Computed values

Within AM05, Zn2HgS2Te (space group I-4m2, tetragonal) (at 1.5 GPa) is found to have a mh* (harmonic average over directions) of 0.180 m_0. Within DFT-PBEsol, ZrSi4C5 (space group R3m, rhombohedral) is found to have a mh* (harmonic average over directions) of 0.334 m_0. NaLaIn2I6 (space group R3) was studied in optPBE-vdW, where its mh* (harmonic average over directions) equals 1.727 m_0. Sn3Pb5O8 (space group I4mm) was studied in DFT-r2SCAN, where its mh* (harmonic average over directions) equals 1.700 m_0 and its median energy of optical transitions equals 5.046 eV. Within DFT-PBEsol, lithia (space group Pnma, orthorhombic) (-0.75% uniaxial deformation along [001]) is found to have a mh* (harmonic average over directions) of 1.503 m_0, a strain energy of 0.346 meV per atom and a tension-positive uniaxial stress of -0.997 GPa. Within TM, BeAs2 (space group C2/c, monoclinic) is found to have a mh* (harmonic average over directions) of 0.189 m_0. Within rVV10, fcc argon (space group Fm-3m, cubic) (remark: doubtful) is found to have a mh* (harmonic average over directions) of 2.240 m_0. GeBi2Te4 (space group R-3m, rhombohedral) (-3.6% uniaxial deformation along [11-20]) was studied in rVV10, where its mh* (harmonic average over directions) equals 0.114 m_0, its strain energy equals 7.466 meV per atom and its tension-positive uniaxial stress equals -1.977 GPa. Within DFT-PBEsol, CaTiCl6 (space group R-3m, rhombohedral) (remark: doubtful) is found to have a mh* (harmonic average over directions) of 5.404 m_0. alpha-PbO (space group P4/nmm) (-1% uniaxial strain along [100]) was studied in r2SCAN+rVV10 (remark: doubtful), where its mh* (harmonic average over directions) equals 2.173 m_0. Mg4ZnS5 (space group R3m, rhombohedral) (-0.75% uniaxial deformation along [11-20]) was studied in DFT-PBEsol, where its mh* (harmonic average over directions) equals 0.672 m_0, its strain energy equals 0.260 meV per atom and its tension-positive uniaxial stress equals -0.449 GPa. InAlPAs (space group P3m1) (+1.5% uniaxial strain along [1-100]) was studied in MGGAC, where its mh* (harmonic average over directions) equals 0.326 m_0. Within rev-vdW-DF2, TiSnPtS6 (space group Cm, monoclinic) is found to have a mh* (harmonic average over directions) of 0.698 m_0. Within DFT-PBEsol, LaPtSbO6 (space group P-31m) is found to have a mh* (harmonic average over directions) of 2.575 m_0 and an energy difference ΔE with respect to the P312 ordered configuration of 52.14 meV per atom. Within DFT-r2SCAN, NbVO5 (space group P4/nmm) (+2% uniaxial strain along [001], other dimensions held) is found to have a mh* (harmonic average over directions) of 2.113 m_0, a strain energy of 1.189 meV per atom and a tension-positive uniaxial stress of 1.730 GPa. Within HSE06+D3, C10H8N6 (space group P2_1, monoclinic) (at 0.5 GPa) (remark: doubtful) is found to have a mh* (harmonic average over directions) of 8.528 m_0. Within r2SCAN+rVV10, C4Cl6Ge2O4Ru (space group P2_1/c, monoclinic) (remark: doubtful) is found to have a mh* (harmonic average over directions) of 4.120 m_0. Within DFT (LDA), alpha-krypton difluoride (at 1 GPa) (remark: doubtful) is found to have a mh* (harmonic average over directions) of 1.864 m_0. Within DFT (LDA), C3H9ClSi (space group P2_1/m, monoclinic) (sheared by +5.4% between the [001] and [010] axes) (remark: doubtful) is found to have a mh* (harmonic average over directions) of 2.198 m_0. Within DFT-r2SCAN, Ba3PbW2O6F8 (space group P1) (remark: doubtful) is found to have a mh* (harmonic average over directions) of 4.164 m_0. ZrSn4S7Se3 (space group P3m1, trigonal) was studied in SOGGA, where its mh* (harmonic average over directions) equals 0.314 m_0. Cs4BeAs2 (space group R-3m) was studied in DFT-PBEsol, where its mh* (harmonic average over directions) equals 1.059 m_0. scandium niobate (space group P-4m2, tetragonal) was studied in DFT-r2SCAN, where its mh* (harmonic average over directions) equals 1.300 m_0. CsAlS2 (space group R-3m, rhombohedral) was studied in DFT-PBEsol, where its mh* (harmonic average over directions) equals 0.572 m_0. Within rVV10, Te4As3PS2 (space group Cm, monoclinic) is found to have a mh* (harmonic average over directions) of 0.253 m_0. Within mBEEF, Sr2MgH6 (space group P-3m1, trigonal) (+2% uniaxial deformation along [11-20]) (remark: doubtful) is found to have a mh* (harmonic average over directions) of 0.630 m_0. Within DFT-r2SCAN, LiO2Cl (space group Cmcm, orthorhombic) (remark: doubtful) is found to have a mh* (harmonic average over directions) of 4.166 m_0. ZrPt2Se6 (space group C2/m) (+2.4% biaxial strain in the (001) plane, other dimensions held) was studied in TM, where its mh* (harmonic average over directions) equals 0.578 m_0. Within optPBE-vdW, CsPbSb (space group P6_3mc, hexagonal) is found to have a mh* (harmonic average over directions) of 0.355 m_0, an isotropic shear modulus μ (Hill approximation) of 9.38 GPa, a polycrystalline Young's modulus (Hill) of 23.95 GPa, a c11 of 29.25 GPa and a c12 of 13.73 GPa. Within mBJ, NaLiTiTeO6 (space group R3, rhombohedral) (remark: doubtful) is found to have a mh* (harmonic average over directions) of 5.559 m_0. macedonite (lead titanium oxide) (sheared by +0.75% between the [110] and [001] axes) was studied in TASK, where its mh* (harmonic average over directions) equals 0.626 m_0. dicopper oxide (space group Pn-3m, cubic) (sheared by +6.75% between the [110] and [001] axes) was studied in PBEsol+D3, where its mh* (harmonic average over directions) equals 0.812 m_0. As measured, unstrained Cu2O (cuprite, Pn-3m) has a hole mass of 0.7 m_e (single crystal, 1.2 K, magneto-absorption up to 32 T with exciton level fit).